crystal; symmetry; system; theory; result; expt.
Bi2 Nb1 O8 Sb1; C2; -; DFT-HSE06; theoretical band gap 3.43 eV; -
Ge1 Pb2 S4; P21; -; r²SCAN+rVV10; "lowest optical vibration at Γ 33 cm⁻¹; highest vibration at Γ, with the longitudinal shift 417 cm⁻¹"; -
ZnCl2 (zinc dichloride); I-42d; -; rev-vdW-DF2; volume 24.6 Å³ per atom; ZnCl2 (P21/c): volume 25.33 Å³/atom (diffraction)
CuTiSe2; P-3m1; -; DFT-PBE; "largest atomic moment 0.42 μB; magnetisation 0.09 T; size of the spin polarisation at Fermi level 21 %"; -
Al1 Ca2 Na5 O16 P4; Cc; -; DFT-r2SCAN; volume 12.5 Å³ per atom; volume 12.64 Å³/atom (diffraction)
Ca1 Cd1 Li1; Pnma; wavelength: 350, thickness: 10; PBEsol, from the optical spectrum; plasma energy of the free electrons 4.33 eV; -
PdSn2S2; R-3; -; r²SCAN+rVV10; net magnetic moment 0.00 μB per atom; -
Ba(IO3)2 (barium iodate); R3; -; DFT-HSE06; theoretical band gap 4.40 eV; -
Be2 Pt2 Rb1; I4/mmm; -; DFT-r2SCAN; net magnetic moment 0.00 μB per atom; -
Cu8 K1 Se8; I4/mmm; -; r²SCAN+rVV10, for the best-conducting or the mean polarisation; energy of the lowest plasmon for the best-conducting or the mean polarisation 2.08 eV; -
Ba1 H2 Se2; C2/c; -; r²SCAN+rVV10; net magnetic moment 0.00 μB per atom; -
Hf2 Nb5 Pt1; P4/mmm; -; DFT-PBEsol; "logarithmic mean energy of the phonons that couple 14.6 meV; London penetration depth without defects 48 nm; coherence length without defects 54 nm; spread of the superconducting gap over the Fermi surface 51 %; product of λ and the phonons' mean square energy 243 meV²"; -